With PBEsol, we obtain for Cr2NaKSe4 (C2/m, no. 12) (FM spin arrangement) (remark: doubtful) a harmonic average of the effective mass of holes over crystal directions of 2.314 m₀.
With PBEsol, we obtain for Sc2YBN4 (Cm, no. 8) (P = 6 GPa) a calculated direct band gap of 1.741 eV.
With PBE, we obtain for α-AlF3 (P = 8 GPa) a volumetric strain of -15.11 %.
With PBE, we obtain for HfTi4C2N3 (Imm2) a ΔEf of -1.4 eV per atom.
With PBEsol, we obtain for PbSi5 (P3m1) a density of states within about 0.2 eV of the Fermi energy of 0.159 states/eV per atom.
With revPBE, we obtain for TaLuS4 (P-4m2, no. 115) a cell volume per atom of 21 Å^3/atom.
Calculations on half-Heusler CoTiSb (F-43m, no. 216) ((111) biaxial strain, ε∥ = +2.4%, ε⊥ = 0) with PBE yield an average nearest-neighbour interatomic distance of 2.549 Å, a shortest bond length from Co to its first coordination sphere of 2.536 Å and a longest Co–X distance (X = first-shell neighbor) of 2.609 Å.
Calculations on Ga2PAs (P-4m2, no. 115) (same cell size and shape as Al2PAs) with LDA yield a K0 of 78 GPa.
Calculations on Cu2HfZr (Pmma, no. 51) with PBE+SOC (remark: doubtful: the k-mesh, or the interpolation on it, may be too coarse) yield a density of states at the Fermi level of 0.942 states/eV per atom.
Calculations on SiO2 (C2, no. 5) (-0.75% equibiaxial strain in (001)) with non-SCC DFTB (tight binding) yield a cell volume per atom of 16 Å^3/atom. When unstrained SiO2 (P3221) is measured, the volume is 12.54 Å³/atom (diffraction).
With PET-OMAD-S (machine-learned potential), we obtain for Sc6AlN7 (R-3m) a ΔEf of -2.0 eV per atom.
With SCAN, we obtain for GaInSbAs (R3m, no. 160) (remark: doubtful: it includes the strain energy of another functional's geometry) a ΔEf of -0.1 eV per atom.
Calculations on SnZnCu2S4 (I-4, no. 82) with MACE-MPA-0 (machine-learned potential) yield a ΔE relative to Pmn21 of -5.44 meV atom⁻¹.
Calculations on tetragonal BaTiO3 (P4mm) (+0.8% biaxial strain in the (110) plane) with r²SCAN yield a unit-cell edge length a of 3.990 Å, a crystal density of 5.912 g/cm3, an average nearest-neighbour interatomic distance of 2.096 Å and a strain perpendicular to the (110) plane of -0.385 %. In experiments on unstrained BaTiO3 (tetragonal perovskite, P4mm), a = 3.99, c = 4.03 Å. In experiments on unstrained BaTiO3 (tetragonal, P4mm), the density is 6.08 g/cm³ (293 K).
Calculations on ScInN2 (P3m1) (+1.5% biaxial strain in the (0001) plane, other dimensions held) with PET-OMat-S+D3(BJ) (machine-learned potential) yield a strain energy of 6.709 meV atom⁻¹ and an avg. in-plane stress (+ = tension) of 4.604 GPa.
Calculations on MgHgZnS3 (P3m1) (-2.4% biaxial strain in the (0001) plane) with LDA yield a strain energy of 8.968 meV atom⁻¹ and an avg. in-plane stress (+ = tension) of -2.689 GPa.
With LDA, we obtain for BP (Fmm2) a cell volume per atom of 16 Å^3/atom. In experiments on BP (F-43m), the volume is 11.68 Å³/atom (diffraction).
With LDA, we obtain for SnSi11 (Cm) (-1.5% uniaxial strain along [001]) a harmonic average of the effective mass of holes over crystal directions of 0.209 m₀.
With r²SCAN, we obtain for Mo2W (P-3m1, no. 164) a lowest zone-centre optic mode frequency (negative when imaginary) of 182.1 1/cm.
Calculations on ZnCdMg2O4 (R3m, no. 160) with HSE03 yield a calculated electronic band gap of 2.7 eV.
With RPBE, we obtain for a two-dimensional crystal of PtSnS2Se2 (under an in-plane biaxial strain of -1.2%) a calculated direct band gap of 1.508 eV.
Calculations on W3TaSe5Te3 (Pm, no. 6) (uniaxial strain ∥ [100]: -1.5%) with PBE+D3(BJ) yield a cell volume per atom of 22 Å^3/atom.
Calculations on otavite (CdCO3) (R-3c, no. 167) (-1.2% equibiaxial strain in (10-10)) with PBE+D3 yield a calculated direct band gap of 3.795 eV.
Calculations on ZrSi3O8 (C2/m, no. 12) with PBE0 yield a calculated direct band gap of 5.574 eV.
Calculations on Co3Cr3O8 (R-3m, no. 166) with r²SCAN yield a largest single-site spin moment (m_max) of 2.850 μB.
Calculations on Rh (Fm-3m) with PBE yield a density of states at the Fermi level of 1.228 states/eV per atom, an average Fermi velocity of 6.430 10⁵ m/s, a G_Hill of 150.8 GPa, a Young's modulus (Voigt–Reuss–Hill average) of 377.1 GPa, a stiffness matrix element C11 of 402.9 GPa and a stiffness matrix element C12 of 176.0 GPa. Experimentally, it has a shear modulus of 153 GPa, a Young's modulus of 379 GPa (fcc), a C11 of 412.6 GPa (single crystal, 300 K) and a C12 of 194 GPa (single crystal).
Calculations on MgSnN2 (P-6m2) with PBE yield a cell volume per atom of 13 Å^3/atom.
With PBEsol, we obtain for a sheet of SrBiO2F a me* of 0.20 m₀.
With PBE, we obtain for Sc2S2Se (I-4m2, no. 119) a harmonic average of the effective mass of holes over crystal directions of 1.253 m₀.
With LDA, we obtain for PbCdS2 (P3m1) (remark: doubtful: it includes the strain energy of another functional's geometry) a ΔEf of -0.5 eV per atom.
With r2SCAN+D3(BJ), we obtain for AlN (F-43m, no. 216) a total energy per atom referenced to the wurtzite (B4) structure of 24.86 meV atom⁻¹.
Calculations on W2SSe3 (P-3m1) (at 1 GPa) with PBE+D3(BJ) yield a cell volume per atom of 19 Å^3/atom.